Q: What does EAM (force field) give for NiPt2Co [Cmmm, No. 65] (remark: without LO-TO splitting)?
A: The maximum zone-center phonon frequency (no LO-TO splitting) is 246 cm^-1.

Q: What does PBEsol give for ZrHfCN [P4/mmm, No. 123] (at 1.5 gigapascals) (remark: without LO-TO splitting)?
A: The maximum zone-center phonon frequency (no LO-TO splitting) is 554 cm^-1.

In experiments on unstrained Cu2O (cuprite, Pn-3m), the highest zone-centre phonon is 605 cm⁻¹ (single crystal, infrared reflectance with Kramers-Kronig transformation).
Task: estimate the PBE+D3 result for cuprite (Cu2O) (+3% strain applied along the [111] axis) (remark: without LO-TO splitting).
Answer: maximum zone-center phonon frequency (no LO-TO splitting) 636 cm^-1

Q: What does PBEsol give for AlInPAs [R3m, No. 160] ((0001) in-plane biaxial strain of +2%, no out-of-plane cell relaxation) (remark: without LO-TO splitting)?
A: The maximum zone-center phonon frequency (no LO-TO splitting) is 349 cm^-1.

Task: estimate the MACE-MPA-0 (machine-learned potential) result for TiMoN2 [P-6m2] (remark: without LO-TO splitting).
Answer: maximum zone-center phonon frequency (no LO-TO splitting) 470 cm^-1

Task: estimate the rigid-ion Morse (force field) result for ordered Sr0.5Ca0.5O [R-3m, No. 166] (at 6 gigapascals) (remark: without LO-TO splitting).
Answer: maximum zone-center phonon frequency (no LO-TO splitting) 549 cm^-1

Task: estimate the PET-OMat-S (machine-learned potential) result for Cr2MoO9 [Cmmm] (remark: without LO-TO splitting).
Answer: maximum zone-center phonon frequency (no LO-TO splitting) 678 cm^-1

Q: What does PET-MAD-S 1.6 (machine-learned potential) give for B2Al3P2As3 [Imm2, No. 44] (remark: without LO-TO splitting)?
A: The maximum zone-center phonon frequency (no LO-TO splitting) is 647 cm^-1.

Experimentally, BN (hexagonal, AA' stacking, P63/mmc) has a highest zone-centre phonon of 1366 cm⁻¹ (Raman spectroscopy).
Task: estimate the PBE+D3(BJ) result for w-BN (remark: without LO-TO splitting).
Answer: maximum zone-center phonon frequency (no LO-TO splitting) 1122 cm^-1

Task: estimate the SCAN result for gamma-TiAl [P4/mmm] (remark: without LO-TO splitting).
Answer: maximum zone-center phonon frequency (no LO-TO splitting) 271 cm^-1

Task: estimate the PBE result for rock-salt ScP [Fm-3m] (at 12 GPa) (remark: without LO-TO splitting).
Answer: maximum zone-center phonon frequency (no LO-TO splitting) 366 cm^-1

Task: estimate the PET-MAD-S 1.6 (machine-learned potential) result for Sc3AlN4 [P4/mmm] (remark: without LO-TO splitting).
Answer: maximum zone-center phonon frequency (no LO-TO splitting) 757 cm^-1